Computed values

With DFT (LDA), we obtain for Al1 La2 O6 Sc1 in R3̄ (remark: doubtful) an electron effective mass of 2.34 m_0.

With DFT (LDA), we obtain for the (001) facet of P1 V1 Zr1 in Pnma (film 7.8 angstroms in thickness) an average DOS within approximately ±0.2 eV of the Fermi level of 0.838 states/eV per atom.

Calculations on InI (indium monoiodide) in Cmcm with DFT-r2SCAN yield a length of lattice vector a of 4.881 Å, a lattice parameter b of 12.89 Å, a unit-cell edge length c of 4.819 Å, a density ρ of 5.296 g/cm3, an average nearest-neighbour interatomic distance of 3.222 Å and a min. internuclear distance of 3.222 Å. When it is measured, a = 4.75, b = 12.76, c = 4.91 Å (diffraction, on the paper's own axes) and the density is 5.32 g/cm³.

With optB86b-vdW, we obtain for C1 Ge1 Si2 in R3m an average DOS within approximately ±0.2 eV of the Fermi level of 0.225 states/eV per atom and a mean carrier speed at the Fermi energy of 7.713 10⁵ m/s.